Computed values

Cu16InAl15Se16S16 (C2) by r2SCANh -> calculated bandgap energy 2.42 eV
triclinic Sr$_4$RhSn$_{11}$O$_{16}$ (P1, #1) by HSE -> calculated bandgap energy 1.58 eV
triclinic Rb$_2$MgWO$_2$(PO$_4$)$_2$ (P1, #1) by HSE -> calculated bandgap energy 4.70 eV
rhombohedral Sr$_6$YGa(BO$_3$)$_6$ (R$\bar{3}$, #148) by HSE -> calculated bandgap energy 6.53 eV
orthorhombic Bi$_6$Cr$_2$O$_{15}$ (Ccc2, #37) by HSE -> calculated bandgap energy 3.34 eV
triclinic Ca$_4$TiN$_4$ (P$\bar{1}$, #2) by r²SCAN -> calculated bandgap energy 1.95 eV
monoclinic K$_2$CdSnO$_4$ (P2/c, #13) by DD-RSH-CAM with spin-orbit coupling -> calculated bandgap energy 4.89 eV
orthorhombic Ge$_2$SeS (Pmc2$_1$, #26), start: r²SCAN by GW (G0W0@r2SCAN) -> calculated bandgap energy 1.71 eV; vs measured: Ge2SeS (alloy, Pnma): band gap = 1.28 eV (optical absorption)
monoclinic LaSbS$_3$ (P2$_1$/c, #14) by HSE -> calculated bandgap energy 2.26 eV
CaAs2O6 (P-31m), no spin by r2SCAN+U -> calculated bandgap energy 4.49 eV
tetragonal Mg$_4$VO$_5$ (I4/m, #87) by HSE -> calculated bandgap energy 3.30 eV
tetragonal CuZnAuSnSe$_4$ (I$\bar{4}$, #82) by HSE -> calculated bandgap energy 0.39 eV
rhombohedral Y$_4$Ti$_3$GeO$_{14}$ (R$\bar{3}$m, #166) by an optimally tuned hybrid with spin-orbit coupling -> calculated bandgap energy 4.99 eV
BiScS3 (R3c) by HSE06 with spin-orbit coupling -> calculated bandgap energy 1.63 eV
orthorhombic K$_2$Te$_3$ (Cmc2$_1$, #36) by HSE -> calculated bandgap energy 1.07 eV
calcite LuBO$_3$ by HSE -> calculated bandgap energy 7.00 eV